Computed values

At the rSCAN level, bcc niobium metal shows a computed band-gap energy of 0.0 eV. Experiment gives it a band gap of 0 eV (a metal, no gap).

According to HSE, In2GaF6 (space group C2/m, No. 12) has a computed band-gap energy of 0.0 eV.

At the HSE level, a (110)-oriented Hf4C3N surface (space group P4/mmm, No. 123) (6.9-Å-thick slab) shows a computed band-gap energy of 0.0 eV.

According to DFT-LDA, a (010)-oriented BeZnS2 surface (space group Pmn2_1, No. 31) (14.5-Å-thick slab) has a computed band-gap energy of 2.8 eV.

According to HSE03, ScAgZn2 (space group F-43m, No. 216) has a computed band-gap energy of 0.0 eV.

At the HSE level, a (11-20)-oriented SrIrCoO6 surface (space group P312, No. 149) (10.1-Å-thick slab) (remark: doubtful: the run may have ended in a false, metastable or unconverged electronic or spin state) shows a computed band-gap energy of 0.5 eV.

According to GGA-PBEsol, a film, in (001) orientation, of Zr3Sn (approximately 10 Å thick, with Ge on the outermost Sn sites) has a computed band-gap energy of 0.0 eV.

At the HSE level, a (11-20)-oriented BaIrSbO6 surface (space group P312, No. 149) (5.3-Å-thick slab) shows a computed band-gap energy of 2.4 eV.

At the HSE level, the (100) surface of VGe2 (space group I4/mmm) (6.5 Å film) shows a computed band-gap energy of 0.0 eV.

At the GGA-PBEsol level, Sr2PdLiAs2 (space group Amm2, No. 38) shows a computed band-gap energy of 0.0 eV.

According to HSE, LiInSe2 (space group R-3m) has a computed band-gap energy of 1.6 eV. Experimentally, LiInSe2 (Pna21) has a band gap of 2.8 eV (295 K, optical absorption).

At the rev-vdW-DF2 level, a (001)-oriented ZrCrB surface (space group P4/nmm, No. 129) (13.4-Å-thick slab) shows a computed band-gap energy of 0.0 eV.